## rhombohedral ordered Sn0.25Si0.75(11-20) surface [R3m], 12.2 Å thick hydrogen-passivated film
DFT-LDA results
computed direct band gap: 0.816 eV

## HgPSe3 [C2/c], sheet, 1 layer
HSE06@PBE results
computed direct band gap: 2.230 eV

## marcasite-type osmium diphosphide(010) surface [Pnnm], thickness t = 17.7 Å
r2SCAN meta-GGA results
computed direct band gap: 0.800 eV

## hexagonal silver(I) chloride(10-10) surface [P6_3mc], thickness t = 14.5 Å
RPBE+D3 results
computed direct band gap: 1.606 eV
lab value: bulk AgCl (phase not stated): smallest direct gap = 5.46 eV (4.2 K, exciton peak plus binding energy, optical absorption)

## GeO2, (001) film, about 9 Å thick, with S for the outermost O
HSE06 hybrid DFT results
computed direct band gap: 2.734 eV

## tetragonal YScN2(110) surface [P4/mmm], thickness t = 21.3 Å
DFT (PBE) results
remark: doubtful: the gap is so narrow that the bands may be crossed or inverted
computed direct band gap: 0.063 eV

## mohite (dicopper tin trisulfide), (010)-oriented surface, thickness t = 16.9 Å
HSEsol results
computed direct band gap: 0.783 eV

## half-Heusler TiPtGe [F-43m]
DFT (PBEsol) results
computed direct band gap: 1.802 eV

## rhombohedral GaBP2(11-20) surface [R3m], thickness t = 7.1 Å
HSE06@PBE results
computed direct band gap: 1.844 eV

## CsCl-type potassium iodide
r2SCAN meta-GGA results
computed direct band gap: 4.313 eV
lab value: KI (rocksalt, Fm-3m): band gap = 6.0 eV

## orthorhombic InGa2P3(010) surface [Imm2], thickness t = 11.8 Å
HSE06@PBE results
computed direct band gap: 2.202 eV

## rhombohedral ordered In0.5Ga0.5P0.5As0.5 [R3m]
revPBE results
computed direct band gap: 0.264 eV

## h-magnesia(10-10) surface, thickness t = 15.2 Å
HSE06 hybrid DFT results
computed direct band gap: 4.521 eV
lab value: bulk MgO (Fm-3m): band gap = 7.8 eV

## phenacite-type germanium(IV) nitride(0001) surface, thickness t = 7.7 Å
HSE06@PBE results
computed direct band gap: 1.952 eV

## NaS2 [I-42d], (110) surface, 10.3 Å film
DFT (PBE) results
computed direct band gap: 1.812 eV

## rhombohedral InAlO3(11-20) surface [R3m], thickness t = 6.5 Å
HSE06@PBE results
computed direct band gap: 3.295 eV

## HfTiSe4 [P21/m]
r2SCAN meta-GGA results
computed direct band gap: 0.617 eV

## RbNaLi2O2 [Pmn21]
HSE06@PBE results
computed direct band gap: 3.108 eV

## trigonal ordered GaSe0.5S0.5 [P-3m1], two-dimensional structure, 3-layer stack
HSE06@PBE results
computed direct band gap: 2.376 eV

## tetragonal zircon BVO(110) surface [I4_1/amd], thickness t = 5.2 Å
r2SCAN meta-GGA results
computed direct band gap: 3.630 eV

## orthorhombic InGaAlAs3 [Imm2]
HSE06@PBE results
computed direct band gap: 1.209 eV

## ZnCl2 [P42/nmc], sheet, 5 layers
r2SCAN+D3(BJ) results
computed direct band gap: 4.513 eV

## monoclinic zirconium dioxide(010) surface [P2_1/c], thickness t = 7.9 Å
HSE06@PBE results
computed direct band gap: 3.574 eV
lab value: bulk ZrO2 (monoclinic, P21/c): smallest direct gap = 5.3 eV (electron energy loss spectroscopy)

## 4H-SnS2 [P63mc], sheet, 3 layers
PBE0@PBE results
computed direct band gap: 3.091 eV
lab value: bulk SnS2 (P-3m1): smallest direct gap = 2.88 eV (optical measurement)